Simulation summary

Ba2TiReO6 (Fm-3m) (on the lattice of Sr2TiReO6) was studied in PBE, where its D(E) averaged from about 0.2 eV below to about 0.2 eV above E$_{F}$ equals 0.405 states/eV per atom.

Within revPBE+SOC, WRu (P4/mmm, no. 123) is found to have a D(E) averaged from about 0.2 eV below to about 0.2 eV above E$_{F}$ of 1.010 states/eV per atom and an average Fermi velocity of 5.778 10⁵ m/s.

VMoTe4 (P2/m) was studied in vdW-DF-cx (remark: doubtful), where its D(E) averaged from about 0.2 eV below to about 0.2 eV above E$_{F}$ equals 0.649 states/eV per atom.

Within PBE, D022 TaAl$_{3}$ (at 16 GPa) is found to have a D(E) averaged from about 0.2 eV below to about 0.2 eV above E$_{F}$ of 0.134 states/eV per atom.

Within r2SCAN, PbSi2 (P3m1) is found to have a D(E) averaged from about 0.2 eV below to about 0.2 eV above E$_{F}$ of 0.069 states/eV per atom.

Within PBEsol, Ta$_{2}$Si (I4/mcm, no. 140) (+1% biaxial strain in the (001) plane) is found to have a D(E) averaged from about 0.2 eV below to about 0.2 eV above E$_{F}$ of 0.563 states/eV per atom, a strain energy E$_{s}$ of 3.861 meV/atom and an avg. in-plane stress (+ = tension) of 4.077 GPa.

Within optB86b-vdW, NbTaAl$_{6}$ (P4/mmm, no. 123) (at 16 GPa) is found to have a D(E) averaged from about 0.2 eV below to about 0.2 eV above E$_{F}$ of 0.135 states/eV per atom.

Within LDA, HfZr$_{2}$N$_{3}$ (I4/mmm, no. 139) is found to have a D(E) averaged from about 0.2 eV below to about 0.2 eV above E$_{F}$ of 0.309 states/eV per atom.

Within LDA, Si$_{5}$C$_{2}$Ge$_{3}$ (I-4m2, no. 119) (+3% biaxial strain in the (001) plane) is found to have a D(E) averaged from about 0.2 eV below to about 0.2 eV above E$_{F}$ of 0.090 states/eV per atom.

Lu$_{2}$IrNi (Fm-3m, no. 225) was studied in PBEsol, where its D(E) averaged from about 0.2 eV below to about 0.2 eV above E$_{F}$ equals 0.487 states/eV per atom and its average Fermi velocity equals 6.412 10⁵ m/s.

Within WC, ZrLi (Pm-3m) is found to have a D(E) averaged from about 0.2 eV below to about 0.2 eV above E$_{F}$ of 1.014 states/eV per atom and an average Fermi velocity of 3.318 10⁵ m/s.

A freestanding sheet of ReSSe (on the lattice of WSSe) was studied in r2SCAN, where its D(E) averaged from about 0.2 eV below to about 0.2 eV above E$_{F}$ equals 0.338 states/eV per atom.

CaF2-type NiSi$_{2}$ (+2% biaxial strain in the (111) plane) was studied in PW91, where its D(E) averaged from about 0.2 eV below to about 0.2 eV above E$_{F}$ equals 0.316 states/eV per atom and its average Fermi velocity equals 6.714 10⁵ m/s.

L10 FePd (P4/mmm) was studied in PBE, where its D(E) averaged from about 0.2 eV below to about 0.2 eV above E$_{F}$ equals 0.622 states/eV per atom, its average Fermi velocity equals 4.923 10⁵ m/s, its spin polarisation of the electronic states near the Fermi level equals -56.50 % and its largest local spin magnetic moment μ$_{spin}$ equals 2.917 Bohr magnetons. When it is measured, the ordered moment is 3.01 μB (for Fe, extrapolated from room temperature to 0 K, by neutron diffraction).

Within PBE, VFeN$_{2}$ (P-4m2, no. 115) is found to have a D(E) averaged from about 0.2 eV below to about 0.2 eV above E$_{F}$ of 0.771 states/eV per atom, an average Fermi velocity of 2.249 10⁵ m/s, a spin polarisation of the electronic states near the Fermi level of 1.24 % and a largest local spin magnetic moment μ$_{spin}$ of 0.289 Bohr magnetons.

Within revTPSS, PtNi$_{3}$GeSi$_{3}$ (Pm, no. 6) (+2% uniaxial strain along [100]) is found to have a D(E) averaged from about 0.2 eV below to about 0.2 eV above E$_{F}$ of 0.301 states/eV per atom.